Simulation summary

formula & space group & case & functional & theoretical widest gap near the Fermi level [eV] & theoretical gap between filled and empty levels [eV] & measured \\
\hline
Mg₂SiO₄ (magnesium orthosilicate) & Fd-3m & tin substitutional on silicon, site fraction 1/8 & GGA-PBE & 3.752 & 3.752 & undoped Mg2SiO4 (forsterite, Pnma): band gap 8.4 eV (single crystal) \\
Sr₂MgMoO₆ (strontium magnesium molybdate) & I4/m & - & DFT-LDA & 2.139 & 2.139 & band gap 2.7 eV (powder, diffuse reflectance) \\
wurtzite gallium arsenide & P6₃mc & - & r2SCANh & 1.583 & 1.583 & GaAs (phase not stated): band gap 1.4 eV (n+ layer, rounded value) \\
HfO₈Si₂Zr & I-4m2 & neutral oxygen vacancy (site 1 of 2), 36-atom supercell & vdW-DF-cx & 2.844 & 2.844 & - \\
CdMg₂S₆Zn₃ & P3m1 & neutral magnesium-on-zinc antisite (site 1 of 3), 36-atom supercell & HSE06@PBE & 3.038 & 3.038 & - \\
Hf2ZrTiO8 & P-42m & La substituting for Zr, 1 in 4 & r2SCAN+D3(BJ)-ATM & 3.840 & 0.000 & - \\
TiSiO₄ (titanium orthosilicate) & P2 & gallium substitutional on silicon (site 2 of 2), site fraction 1/6 & GGA-PBEsol & 3.837 & 0.000 & - \\
SSe₃W₂ & P3m1 & neutral sulfur-on-selenium antisite (site 2 of 3), 24-atom supercell & r2SCAN+rVV10 & 1.023 & 1.023 & - \\